Ba₂Ca₂Sn₂As₃P in #8 by MACE-MPA-0 (machine-learned potential) -> VRH shear modulus G 16.82 GPa, polycrystalline Young's modulus (Hill) 43.49 GPa, maximum phonon frequency at Γ (simulation cell) 221.5 cm⁻¹, energy relative to the composition-weighted average of BaCaSnAs₂ and BaCaSnP₂ in their Cmc21 forms 6.529 meV atom⁻¹, Poisson's ratio (Voigt–Reuss–Hill average) 0.293, aggregate compressional wave velocity V_P 3.523 km s⁻¹
(100) PdAu₂Zn₆ surface in #12, thickness t = 8.3 Å by HSE06 hybrid DFT (remark: doubtful: it includes the strain energy of another functional's geometry) -> surface formation energy 1.18 J/m²
dipotassium peroxide (KO) in #64 by HSE06 hybrid DFT -> atomic volume 19.1 Å³/atom; vs measured: volume = 19.10 Å³/atom (diffraction)
(0001) Mn₃Ni surface in #194, thickness t = 3.9 Å by DFT-LDA -> WF 5.40 eV
(001) Zr₂AuC surface in #63, thickness t = 9.3 Å by HSE06 hybrid DFT -> calculated band gap 0.00 eV
(100) Pt₂NiZn surface in #139, thickness t = 3.9 Å by r²SCAN+SOC -> magnetic moment 0.31 μ_B/atom
calcium fluorotitanate (CaTiF₆) in #225 by HSE06 hybrid DFT -> ΔH_f -3.84 eV per atom
Rh₂AlGa in #4 by PET-OMAD-S+D3(BJ) (machine-learned potential) -> atomic volume 13.3 Å³/atom